We ran revTPSS on Ti₃O₅(OH)₂ (hydrogen trititanate) (C2/m, #12) and found that its unit-cell parameter a is 16.344 Å, its lattice parameter b is 3.768 Å, its c lattice constant is 9.426 Å and its β angle is 99.58 degrees.
When LaB₄ (lanthanum tetraboride) (P4/mbm, #127) is calculated with DFT-LDA, the cell volume per atom is 10.7 Å³ per atom. In experiments on it, the volume is 11.21 Å³/atom (diffraction).
We ran HSEsol on BaIrO3 (Pm-3m) and found that its spin moment of iridium is 0.46 Bohr magnetons.
We ran DD-RSH-CAM with spin-orbit coupling on ZnCo₂O₄ (zinc cobaltite) (Fd3̄m, #227) (geometry optimized at the r²SCAN+U level) and found that its theoretical band gap is 5.80 eV. When ZnCo2O4 (Fd-3m) is measured, the band gap is 1.3 eV (film, x-ray photoemission and absorption with optical spectroscopy).
We ran optB86b-vdW on skutterudite LaRu₄Sb₁₂ and found that its elastic stiffness coefficient c33 is 199 GPa, its elastic stiffness coefficient c44 is 39.6 GPa and its elastic stiffness coefficient c66 is 39.6 GPa.
We ran DD-RSH-CAM with spin-orbit coupling on PbVO3Cl (Pnma) (on the r2SCAN+rVV10 structure) and found that its theoretical min. direct gap is 4.11 eV. Experimentally, it has a band gap of 2.25 eV (powder, diffuse reflectance).
We ran r²SCAN+D4 on hP12-WB2 (P63/mmc) and found that its enthalpy of formation is -0.36 eV per atom.
We ran r²SCAN+D3 on zircon-type LuPO4 (I41/amd) and found that its shear modulus (isotropic average) is 76.8 GPa, its Young's modulus of a randomly oriented polycrystal is 200 GPa, its Poisson's ratio (polycrystalline average) is 0.301, its elastic stiffness coefficient c11 is 316 GPa, its elastic stiffness coefficient c12 is 34.0 GPa and its elastic stiffness coefficient c13 is 109 GPa. Experiment gives it a shear modulus of 73.3 GPa (Hill average of elastic constants measured by Brillouin scattering), a Young's modulus of 192.1 GPa (Hill average of elastic constants measured by Brillouin scattering), a Poisson's ratio of 0.31 (Hill average of elastic constants measured by Brillouin scattering), a C11 of 320 GPa (Brillouin scattering), a C12 of 36 GPa (Brillouin scattering) and a C13 of 115 GPa (Brillouin scattering).
When HgCl₂ (mercuric chloride) (Pnma, #62) is calculated with DFT (PBEsol) (remark: it relaxed far from the starting structure), the enthalpy of formation is -0.67 eV per atom. Measurements on HgCl2 (Pnma) find a formation enthalpy of -224 kJ/mol, or -0.774 eV/atom (298 K).
We ran r2SCAN meta-GGA on hcp cobalt and found that its unit-cell parameter a is 2.467 Å and its c lattice constant is 4.017 Å. In experiments on it, a = 2.507, c = 4.069 Å (ε (hexagonal)).
We ran PBE0 on perovskite potassium magnesium fluoride and found that its electronic contribution to the dielectric constant is 1.98. When it is measured, the electronic permittivity is 1.85 (single crystal, infrared reflectivity at room temperature).
We ran rVV10 on CuAl2-type NiZr₂ and found that its net magnetic moment μ is 0.00 μ_B/atom.